First-principles data

We ran PET-MAD-S 1.6 (machine-learned potential) on trigonal In2B2P3As (#156) and found that its volume per atom is 17.3 Å3/atom.
When rhombohedral In2Sb5 (#166) is calculated with GGA-PBEsol, the calculated bandgap is 0.00 eV.
When Ba3SrFe2Se9 (P3m1) is calculated with r²SCAN (remark: not the ground state), the volume per atom is 29.6 Å3/atom.
When SnTiS2Se2 (P-1) is calculated with rev-vdW-DF2 (remark: doubtful: it relaxed to a cell whose proportions differ from the given one's by over 8%), the mean density of states in a window of roughly ±0.2 eV centred on EF is 0.327 states/eV per atom.
We ran SOGGA11 on Cd5S3SeTe (R3m) (at 8 GPa) and found that its calculated bandgap is 0.00 eV.
We ran GGA-PBEsol on tetragonal NbIr3Al2 (#123) and found that its compression modulus is 261 GPa.
When tetragonal SmCoSi (#129) (at 6 gigapascals) is calculated with GGA-PBEsol, the volume per atom is 16.4 Å3/atom.
We ran LAK on cubic Ta3Sn (#223) and found that its mean density of states in a window of roughly ±0.2 eV centred on EF is 0.984 states/eV per atom.
We ran DD-r2SCANH+SOC on C6H6Se4 (P21) (at 2 GPa) and found that its calculated bandgap is 1.83 eV.
When orthorhombic PdAu5Zn4 (#65) is calculated with HSE, the calculated bandgap is 0.00 eV.
When orthorhombic CdPbAsSb (#24) is calculated with PET-OMat-S (machine-learned potential), the E_f is 0.06 eV/atom.
We ran r²SCAN on anticotunnite Li2O (ε_biax = -1.5% in the (100) plane) (remark: doubtful) and found that its hole effective mass (harmonic mean over directions) is 1.529 m0.
When Sr3Pb2O7 (Cmcm) is calculated with GGA-PBEsol, the E_f is -1.98 eV/atom.
We ran WC on Ba3MgTa2O9 (P-3m1) and found that its calculated bandgap is 3.31 eV.
When monoclinic AsS2 (#12) ([010] axis strained uniaxially by +2%) is calculated with optPBE-vdW, the calculated bandgap is 0.81 eV.
Experiment gives unstrained Ba2WCuO6 (I4/m) a volume of 13.37 Å³/atom (diffraction). When tetragonal Ba2WCuO6 (#139) (ε_biax = -1% in the (001) plane) is calculated with r²SCAN, the volume per atom is 13.4 Å3/atom.